{"formula": "ErAlH6", "sg": "R-3m", "xc": "HSEsol", "maximum site-projected spin moment [Bohr magnetons]": 2.935}
{"formula": "trigonal NiLaO6Br", "sg": "P312, trigonal", "case": "parallel spins", "xc": "AM05", "maximum site-projected spin moment [Bohr magnetons]": 1.472}
{"formula": "monoclinic gadolinium vanadate (GdVO4)", "sg": "P2/c, monoclinic", "case": "fixed GdTaO4 cell", "xc": "HSE12s", "maximum site-projected spin moment [Bohr magnetons]": 6.970}
{"formula": "rhombohedral NiPbC2O6", "sg": "R-3m, rhombohedral", "xc": "vdW-DF2", "maximum site-projected spin moment [Bohr magnetons]": 1.650}
{"formula": "rhombohedral CrNb2Ti2N5", "sg": "R3m, rhombohedral", "xc": "DFT-HSE06", "maximum site-projected spin moment [Bohr magnetons]": 2.474}
{"formula": "orthorhombic RuTiBa4O8", "sg": "Cmmm, orthorhombic", "case": "uniaxial strain ∥ [010]: -1.5%, transverse dimensions constant", "xc": "DFT-r2SCAN", "maximum site-projected spin moment [Bohr magnetons]": 1.412, "energy relative to the unstrained structure [meV atom⁻¹]": 2.493, "uniaxial stress (+ tensile, − compressive) [GPa]": -3.100}
{"formula": "orthorhombic NbGd3O7", "sg": "C222_1, orthorhombic", "case": "at 15 GPa", "xc": "DFT-PBEsol", "maximum site-projected spin moment [Bohr magnetons]": 6.769}
{"formula": "tetragonal NiK3O2", "sg": "P4_2/mnm, tetragonal", "xc": "DFT-HSE06", "maximum site-projected spin moment [Bohr magnetons]": 0.940}
{"formula": "CaNiF5", "sg": "Immm", "xc": "AM05", "maximum site-projected spin moment [Bohr magnetons]": 0.458}
{"formula": "monoclinic VHfO4", "sg": "C2/m, monoclinic", "xc": "DFT-HSE06", "maximum site-projected spin moment [Bohr magnetons]": 1.010}
{"formula": "trigonal ZnCoBa2O2S2", "sg": "P3m1, trigonal", "case": "(0001) plane strained biaxially by +3.6%", "xc": "v2-sregTM", "maximum site-projected spin moment [Bohr magnetons]": 2.468}
{"formula": "RbPrSe2", "sg": "R-3m", "case": "+2.4% biaxial strain in the (10-10) plane", "xc": "MS1", "maximum site-projected spin moment [Bohr magnetons]": 1.935}
{"formula": "rhombohedral BiOsCa2O6", "sg": "R-3, rhombohedral", "case": "(0001) plane strained biaxially by -2%", "xc": "DFT-r2SCAN", "maximum site-projected spin moment [Bohr magnetons]": 2.140, "median optical transition energy [eV]": 5.226, "energy relative to the unstrained structure [meV atom⁻¹]": 10.56, "mean biaxial stress (tension positive) [GPa]": -5.940}
{"formula": "trigonal GaFeRbF6", "sg": "P312, trigonal", "case": "+2.4% shear deformation between [0001] and [1-100]", "xc": "DFT-HSE06", "maximum site-projected spin moment [Bohr magnetons]": 3.635, "σ_shear [GPa]": 0.283}
{"formula": "rhombohedral Cu3CoPt4O8", "sg": "R-3m, rhombohedral", "xc": "DFT-HSE06", "maximum site-projected spin moment [Bohr magnetons]": 0.482}
{"formula": "trigonal VTiHfS6", "sg": "P312, trigonal", "xc": "sX-LDA", "maximum site-projected spin moment [Bohr magnetons]": 1.956}
{"formula": "trigonal VBaNaF6", "sg": "P312, trigonal", "xc": "sX-LDA", "maximum site-projected spin moment [Bohr magnetons]": 1.924}
{"formula": "rhombohedral lanthanum ferrite", "sg": "R-3c, rhombohedral", "case": "under uniaxial strain of -1% in the [11-20] direction", "xc": "DFT-HSE06", "maximum site-projected spin moment [Bohr magnetons]": 4.056, "measured": "unstrained LaFeO3 (Pnma): ordered moment = 4 μB (for Fe, 290 K, neutron powder diffraction)"}
{"formula": "tetragonal Ga4Ti2Er", "sg": "I4/mmm, tetragonal", "case": "(001) plane strained biaxially by +1.5%", "xc": "DFT-PBEsol", "maximum site-projected spin moment [Bohr magnetons]": 2.500}
{"formula": "monoclinic PdMnSeS3", "sg": "Cm, monoclinic", "xc": "r2SCAN+rVV10", "maximum site-projected spin moment [Bohr magnetons]": 3.180}
{"formula": "CrV2MoO6", "sg": "R3", "xc": "DFT-HSE06", "remark": "doubtful", "maximum site-projected spin moment [Bohr magnetons]": 2.658}
{"formula": "triclinic Ir2MgCa5O12", "sg": "P1, triclinic", "xc": "DFT-HSE06", "maximum site-projected spin moment [Bohr magnetons]": 1.745}
{"formula": "NiTa2O6", "sg": "P42/mnm", "xc": "PBEsol+U", "maximum site-projected spin moment [Bohr magnetons]": 1.695, "measured": "ordered moment = 1.6 μB (for Ni, 1.5 K, neutron powder diffraction)"}
{"formula": "monoclinic CrPd2Te4", "sg": "C2/m, monoclinic", "case": "AFM ↑↓↑↓", "xc": "DFT (LDA)", "maximum site-projected spin moment [Bohr magnetons]": 2.234, "energy relative to the ferromagnetically initialized state [meV per Cr atom]": 31.96}